We ran r²SCAN on WNi8 [I4/mmm] and found that its near-Fermi-level density of states (DOS, window half-width ≈ 0.2 eV) is 1.177 states/eV per atom, its modulus of rigidity (Hill average) is 98.19 GPa, its Hill Young's modulus EH is 259.8 GPa, its elastic tensor component C11 is 409.3 GPa, its elastic tensor component C12 is 115.1 GPa and its elastic tensor component C13 is 208.0 GPa.

We ran rev-vdW-DF2 on monoclinic MoSe2 [P2_1/m, monoclinic] (-3.6% biaxial strain in the (001) plane) and found that its near-Fermi-level density of states (DOS, window half-width ≈ 0.2 eV) is 0.329 states/eV per atom, its strain energy is 34.55 meV/atom and its average in-plane stress (σxx + σyy)/2 (tensile > 0) is -7.215 GPa.

When tetragonal BaNiP2V [I-4m2, tetragonal] is calculated with PBEsol+SOC, the near-Fermi-level density of states (DOS, window half-width ≈ 0.2 eV) is 0.451 states/eV per atom, the maximum site-projected spin moment is 0.934 μ_B and the magnitude of the largest atomic orbital magnetic moment is 0.005 μ_B.

We ran SCAN on tetragonal Ag8Ni [I4/mmm, tetragonal] (+6.75% shear strain between [001] and [100]) and found that its near-Fermi-level density of states (DOS, window half-width ≈ 0.2 eV) is 0.321 states/eV per atom.

When cubic CsMnO2 [Fd-3m, cubic] is calculated with LDA, the near-Fermi-level density of states (DOS, window half-width ≈ 0.2 eV) is 0.549 states/eV per atom, the spin polarization near EF is -3.93 % and the maximum site-projected spin moment is 3.400 μ_B.

We ran BEEF-vdW on CY2 electride [R-3m, rhombohedral] (+0.75% biaxial strain in the (10-10) plane) and found that its near-Fermi-level density of states (DOS, window half-width ≈ 0.2 eV) is 0.899 states/eV per atom, its mean Fermi speed is 2.119 10⁵ m/s, its strain energy is 1.020 meV/atom and its average in-plane stress (σxx + σyy)/2 (tensile > 0) is 0.945 GPa.

We ran r²SCAN on orthorhombic O4ScW [Cmmm, orthorhombic] and found that its near-Fermi-level density of states (DOS, window half-width ≈ 0.2 eV) is 0.274 states/eV per atom, its modulus of rigidity (Hill average) is 93.70 GPa, its Hill Young's modulus EH is 246.3 GPa, its Hill-averaged Poisson ratio is 0.314, its vL (polycrystal) is 7.031 km/s and its isotropic aggregate VS is 3.659 km/s.

We ran HSE06 on triclinic NiPdSn6 [P-1, triclinic] and found that its near-Fermi-level density of states (DOS, window half-width ≈ 0.2 eV) is 0.394 states/eV per atom.

When A15 Nb3Si (+2.4% uniaxial strain along [001]) is calculated with LDA, the near-Fermi-level density of states (DOS, window half-width ≈ 0.2 eV) is 1.221 states/eV per atom.

When trigonal Fe2In3 [P-3m1, trigonal] (+1% biaxial strain in the (0001) plane) is calculated with AM05, the near-Fermi-level density of states (DOS, window half-width ≈ 0.2 eV) is 0.543 states/eV per atom, the spin polarization near EF is -46.40 % and the maximum site-projected spin moment is 2.248 μ_B.

We ran WC on L10 CoPt (-2.25% biaxial strain in the (001) plane, other dimensions held) and found that its near-Fermi-level density of states (DOS, window half-width ≈ 0.2 eV) is 0.997 states/eV per atom, its mean Fermi speed is 4.188 10⁵ m/s, its spin polarization near EF is -55.17 % and its maximum site-projected spin moment is 1.748 μ_B. Experimentally, CoPt (P4/mmm) has an ordered moment of 1.7 μB (for Co, on a powder).

We ran BEEF-vdW on FeMg6Ge2 [P-62m] (-1.5% biaxial strain in the (11-20) plane) and found that its near-Fermi-level density of states (DOS, window half-width ≈ 0.2 eV) is 0.379 states/eV per atom, its spin polarization near EF is -14.95 % and its maximum site-projected spin moment is 2.058 μ_B.

We ran PBEsol on hexagonal Hf6Sb2V [P-62m, hexagonal] (at 1.5 GPa) and found that its near-Fermi-level density of states (DOS, window half-width ≈ 0.2 eV) is 0.752 states/eV per atom.

When Ru2AgCu5 [P3m1] (on the lattice of Ru2NiCu5) is calculated with vdW-DF-C09 (remark: doubtful: the average over energy may be far from the value at the Fermi level itself, and can even change the other way), the near-Fermi-level density of states (DOS, window half-width ≈ 0.2 eV) is 0.766 states/eV per atom.

We ran v2-sregTM on B19 MoRh [Pmma, orthorhombic] and found that its near-Fermi-level density of states (DOS, window half-width ≈ 0.2 eV) is 0.808 states/eV per atom and its mean Fermi speed is 5.024 10⁵ m/s.

We ran AM05 on 1T-PdSe2 [P-3m1, trigonal] (+2.4% shear strain between [0001] and [1-100]) and found that its near-Fermi-level density of states (DOS, window half-width ≈ 0.2 eV) is 0.414 states/eV per atom, its mean Fermi speed is 5.727 10⁵ m/s, its strain energy is 0.777 meV/atom and its tangential stress is 0.561 GPa.

When tetragonal ordered Nb0.75Ta0.25Ti [P4/mmm, tetragonal] (on the lattice of Nb3TaMo4) is calculated with PBEsol, the near-Fermi-level density of states (DOS, window half-width ≈ 0.2 eV) is 1.807 states/eV per atom.

We ran HSE06 on tetragonal BaIrPb [P4/nmm, tetragonal] and found that its near-Fermi-level density of states (DOS, window half-width ≈ 0.2 eV) is 0.491 states/eV per atom.

We ran PBEsol on orthorhombic GeHf [Immm, orthorhombic] and found that its near-Fermi-level density of states (DOS, window half-width ≈ 0.2 eV) is 0.839 states/eV per atom, its mean Fermi speed is 3.881 10⁵ m/s, its modulus of rigidity (Hill average) is 55.66 GPa, its Hill Young's modulus EH is 146.0 GPa, its Hill-averaged Poisson ratio is 0.311 and its vL (polycrystal) is 4.270 km/s.

When tetragonal HfNi2Si4Zr [P4mm, tetragonal] (at 2 GPa) is calculated with r2SCAN+SOC, the near-Fermi-level density of states (DOS, window half-width ≈ 0.2 eV) is 0.568 states/eV per atom.

When tetragonal BCaGe2Ru2 [P4/mmm, tetragonal] is calculated with LAK, the near-Fermi-level density of states (DOS, window half-width ≈ 0.2 eV) is 0.341 states/eV per atom.

When orthorhombic Au2Pt3Ti [Cmmm, orthorhombic] is calculated with rev-vdW-DF2, the near-Fermi-level density of states (DOS, window half-width ≈ 0.2 eV) is 0.494 states/eV per atom.

When monoclinic GaOSc3 [C2/c, monoclinic] is calculated with BEEF-vdW, the near-Fermi-level density of states (DOS, window half-width ≈ 0.2 eV) is 0.491 states/eV per atom.

We ran PBEsol on cubic HfMgNi4 [F-43m, cubic] (-1.2% biaxial strain in the (001) plane) and found that its near-Fermi-level density of states (DOS, window half-width ≈ 0.2 eV) is 0.681 states/eV per atom, its strain energy is 3.200 meV/atom and its average in-plane stress (σxx + σyy)/2 (tensile > 0) is -3.136 GPa.